First-principles data

DFT (PBEsol) predicts that a slab cut parallel to the (100) plane of NiSi (about 8 Å thick) has an E_vac − EF of 4.90 eV.
MACE-MPA-0 (machine-learned potential) predicts that Ni4CoFe5 in P2/m has a frequency of the lowest Γ-point optical mode (negative values denote imaginary frequencies) of 76.00 cm⁻¹.
DFT (PBEsol) gives Sn2GeSTe2 in P3m1 an E_form of -0.26 eV/atom.
r2SCAN meta-GGA predicts that the neutral Nb vacancy in NbZrHf2N4 in Cmmm (32-atom cell) has an average outward displacement of the defect's nearest neighbors of 0.056 Å and a maximum host-atom displacement of 0.096 Å.
r2SCAN meta-GGA predicts that SrCaZrRuO6 in I-4 has a mean density of states in a window of roughly ±0.4 eV centred on EF of 0.238 states/eV per atom, a spin polarization near the Fermi level of -99.43 % and a largest atomic spin magnetic moment of 1.126 Bohr magnetons.
HSEsol predicts that ReNaO4 in C2/c has a calculated largest energy gap near the Fermi level of 4.852 eV and a calculated energy of the lowest unoccupied state relative to the highest occupied state of 4.852 eV.
DFT (PBE) gives the (010) Ca2BaF6 surface in Immm (5.8 Å film) an EA of 1.99 eV.
DFT (PBEsol) predicts that the (010) Pt3S2Se4 surface in C2/m (5.6 Å film) has an average distance from each atom to its closest neighbor of 2.406 Å, an extent of the slab's atomic coordinates along the surface normal of 3.408 Å and a separation of the closest pair of atoms of 2.400 Å.
DFT (PBEsol) gives the (11-20) InAgS2 surface in P3m1 (8.2 Å film) an IP of 5.66 eV.
DFT-LDA predicts that the (001) surface of rutile ZnF2 in P42/mnm (4.7 Å film) has an IP of 7.74 eV.
DFT (PBE) gives the (110) zinc-blende ZnS surface (7.7 Å film) a surface energy σ of 0.40 J/m^2.
DFT (PBEsol) predicts that the (010) ZnBe3STeSe2 surface in Cm (11.4 Å film) has an EA of 4.24 eV.
DFT-LDA predicts that RuMo in P-6m2 has a mean density of states in a window of roughly ±0.2 eV centred on EF of 0.932 states/eV per atom and an avg. Fermi velocity vF of 4.909 10⁵ m/s.
r2SCAN meta-GGA gives the (110) B2 RuTi surface in Pm-3m (8.7 Å film) an E_vac − EF of 4.66 eV.
DFT (PBEsol) gives the (001) rutile VO2 surface (7.0 Å film) an average distance from each atom to its closest neighbor of 1.821 Å, an extent of the slab's atomic coordinates along the surface normal of 5.597 Å and a separation of the closest pair of atoms of 1.761 Å.
DFT (PBE) predicts that the (001) TiN surface (10.6 Å film) has a surface energy σ of 1.27 J/m^2.
PET-OMAD-S+D3(BJ) (machine-learned potential) gives VInLi4O6 in Cm a V/N of 11.1 Å3/atom.
DFT (PBEsol) predicts that the (11-20) SnZnCTe surface in R3m (7.6 Å film) has a surface energy σ of 0.64 J/m^2.
r2SCAN meta-GGA gives B at the C position in otavite (CdCO3) in R-3c (25% B) (remark: doubtful) a total spin magnetic moment of the cell of 0.999 Bohr magnetons.
PBEsol+U gives MnCd2S3 in P3m1 (remark: not the ground state) a largest atomic spin magnetic moment of 4.550 Bohr magnetons.
GFN1-xTB (tight binding) gives Sn3SiGe2 in Imm2 an aggregate compressional wave velocity VP of 4.212 km s⁻¹, a speed of sound (shear waves, polycrystal) of 1.977 km s⁻¹ and an elastic Debye temperature θD of 217.8 K.
DFT-LDA gives VSi2 in Fddd a V/N of 12.2 Å3/atom. When VSi2 (P6422) is measured, the volume is 12.82 Å³/atom (diffraction).
DFT (PBE) gives YMn6Sn4Ge2 in P6/mmm a unit-cell parameter a of 5.345 Å, a unit-cell edge length c of 8.701 Å, a density of 8.011 g/cm³, an average distance from each atom to its closest neighbor of 2.653 Å and a mean Sn–neighbor distance (8 nearest neighbors) of 2.849 Å. In the lab, YMn6Sn4Ge2 (P6/mmm) shows a = 5.399, c = 8.68 Å (295 K, powder XRD).
r²SCAN+rVV10 predicts that a neutral Mg vacancy (site 2 of 4) in Mg4SnGeSi2N8 in P1 (32-atom cell) has a total spin magnetic moment of the cell of 2 Bohr magnetons and a largest atomic spin magnetic moment of 0.386 Bohr magnetons.
HSEsol gives the (11-20) AlIn2Sb3 surface in P3m1 (9.0 Å film) an IP of 5.13 eV.
PET-MAD-S 1.6 (machine-learned potential) predicts that a neutral Bi-on-Na antisite defect in BiNaH6 in R-3 (under -1.5% of biaxial strain in the (0001) plane, 32-atom cell, from the pure elements) has a formation enthalpy of 0.99 eV.
r2SCAN meta-GGA gives the (100) AlMn2Sb surface in P21 (14.8 Å film) an E_vac − EF of 4.25 eV.
DFT (PBEsol) predicts that the (010) surface of LaBO3 in Pnma (5.1 Å film) has an EA of 2.66 eV.
DFT (PBE) gives a neutral H interstitial in EuBaSi4 in P-3m1 (24-atom cell, from the pure elements) a formation enthalpy of 0.12 eV.
MACE-MPA-0 (machine-learned potential) predicts that Hg2K in Imma has an E_form of -0.28 eV/atom. Measurements on it find a formation enthalpy of -20 kcal/mol (298 K).
MEAM (force field) gives the (001) Ni surface (8.7 Å film) a surface energy σ of 1.94 J/m^2. Experimentally, Ni (Fm-3m) has a mean surface energy of 1.9 J/m².
rev-vdW-DF2 predicts that a free-standing 2D crystal of CdI2-type FeBr2 (1 layer) has a mean density of states in a window of roughly ±0.2 eV centred on EF of 0.939 states/eV per atom, a spin polarization near the Fermi level of -100 % and a largest atomic spin magnetic moment of 3.452 Bohr magnetons.